crystal & symmetry & case & functional & remark & result & measured \\
\hline
Hf4 S2 Se3 Te3 & P3m1 & tantalum substitutional on hafnium (site 3 of 4), 1/12 substitution & r²SCAN+D3(BJ) & - & lattice constant a 3.766 Å; lattice constant c 25.48 Å; mean distance from the doped site to its 6 nearest neighbours 2.716 Å; change in volume per atom -1.177 % & - \\
FeSi-type OsSi(001) surface & P2_13 & thickness t = 7.2 Å & PBEsol & doubtful: it includes the strain energy of another functional's geometry & surface energy 2.87 J/m2 & - \\
Al1 B1 N2(010) surface & Cm & thickness t = 4.0 Å & PBEsol & doubtful: it includes the strain energy of another functional's geometry & surface energy 2.85 J/m2 & - \\
Al1 In2 P3(100) surface & I-4m2 & thickness t = 4.1 Å & PBEsol & - & electron affinity 3.77 eV & - \\
Co1 Ni1 Pd2 & Cmmm & - & EAM (force field) & - & elastic Debye temperature 329.7 K & - \\
Hf1 S1 Se1 & P-3m1 & sheet, layer count 4 & SevenNet-l3i5+D3(BJ) (machine-learned potential) & - & cleavage energy 0.43 J/m2 & - \\
Pd2 Pt1 S5 Se1 & - & sheet & PBE & doubtful & electron affinity 4.98 eV & - \\
Cl6 Rb2 W1 & Fm-3m & - & PBE & doubtful & density of states within about 0.4 eV of the Fermi level 0.797 states/eV per atom & - \\
Cd2 Mg1 S2 Se2 Zn1 & Fmm2 & - & PBEsol & - & formation energy -0.79 eV/atom & - \\
CaF2-type NiSi2(111) surface & - & thickness t = 12.4 Å & LDA & - & work function 4.65 eV & NiSi2 (Fm-3m): work function = 5.03 eV \\
Hf1 O8 Si2 Zr1 & I-4 & - & PBE0 & - & theoretical widest gap near the Fermi level 6.789 eV; theoretical gap between filled and empty levels 6.789 eV & - \\
Fe1 Ge4 Mn1 & - & (100) film, about 9 Å thick, with silicon in place of the outermost germanium & PBE & - & theoretical band gap 0.00 eV & - \\
As1 In6 P2 Sb3 & Pmm2 & - & AM05 & doubtful: it includes the strain energy of another functional's geometry & formation energy -0.12 eV/atom & - \\
Sr2TiTaO6 & P4/mmm & - & PBE & - & lattice constant a 4.010 Å; lattice constant c 8.033 Å & - \\
MgZn4O5 & I4/mmm & (110) surface, 6.4 Å film & PBEsol & - & ionization potential 5.00 eV & - \\
ferroelectric orthorhombic HfO2(100) surface & - & thickness t = 10.4 Å & LDA & - & ionization potential 7.41 eV & - \\
Cu5 Ni1(100) surface & C2/m & thickness t = 11.4 Å & LDA & - & work function 4.85 eV & - \\
Sn2S3Se & - & neutral Se vacancy in a sheet, 36-atom cell & HSE03 & - & ionization potential 6.19 eV & - \\
rock-salt InN & Fm-3m & - & PBEsol & - & volume 12.5 Å³/atom & InN (P63mc): volume = 15.39 Å³/atom (diffraction) \\
Li3InGa & - & (11-20) film, about 9 Å thick, with Hg for the outermost In & PBE & - & mean distance to the nearest neighbour 2.732 Å; height between the outermost atoms 7.331 Å; distance from a replaced site to the nearest atom of the rest of the film 2.703 Å & - \\
Al2 Ga1 Ni2 & P3m1 & - & PBE & - & theoretical band gap 0.00 eV & - \\
Al2 Ga4 P5 Sb1 & P1 & neutral missing gallium atom (site 2 of 4), 24-atom supercell, referenced to the pure elements & PET-OMat-S (machine-learned potential) & - & formation energy 3.68 eV & - \\
Tl & - & (0001) film, roughly 14 angstroms thick & PBE & - & work function 3.49 eV & - \\
Co1 Pt1(001) surface & Pmma & thickness t = 18.2 Å & MACE-MPA-0 (machine-learned potential) & - & surface energy 1.77 J/m2 & - \\
Co1 Fe1 Mn1 Ni1(110) surface & Pmm2 & thickness t = 4.0 Å & r²SCAN+rVV10 & doubtful: it includes the strain energy of another functional's geometry & surface energy 1.92 J/m2 & - \\
MnP-type NiSi & - & - & PBE+D2 & - & density of states within about 0.2 eV of the Fermi level 0.258 states/eV per atom & - \\
S1 Se1 Zr1 & P3m1 & - & PBE+D3(BJ) & - & volume 22.9 Å³/atom & - \\
C3 Ta2 Zr1(010) surface & Pmmn & thickness t = 6.8 Å & MACE-MPA-0 (machine-learned potential) & - & surface energy 1.99 J/m2 & - \\
C1 Li2 N2 & I4/mmm & silicon substitutional on nitrogen, 1/18 substitution & PBE & - & net spin moment of the cell 1 μB; largest spin moment on one atom 0.080 μB & - \\
Ca1 Ga1 Ge1 H1 & P3m1 & zinc substitutional on gallium, 1/9 substitution & MACE-MPA-0+D3(BJ) (machine-learned potential) & - & substitution energy 0.25 eV & - \\
Fe6 Ni1 Pt1 & Fm-3m & neutral iron-on-platinum antisite, 32-atom supercell & PBE & - & density of states within about 0.4 eV of the Fermi level 1.152 states/eV per atom; spin polarisation near the Fermi level -54.84 %; net spin moment of the cell 69.51 μB; largest spin moment on one atom 2.649 μB & - \\
trirutile Li2TiF6 & - & - & PBEsol & - & lattice constant a 4.634 Å; lattice constant c 8.902 Å; density 3.053 g/cm³; mean distance to the nearest neighbour 1.901 Å; shortest distance between two atoms 1.869 Å & a = 4.63 Å (trirutile) \\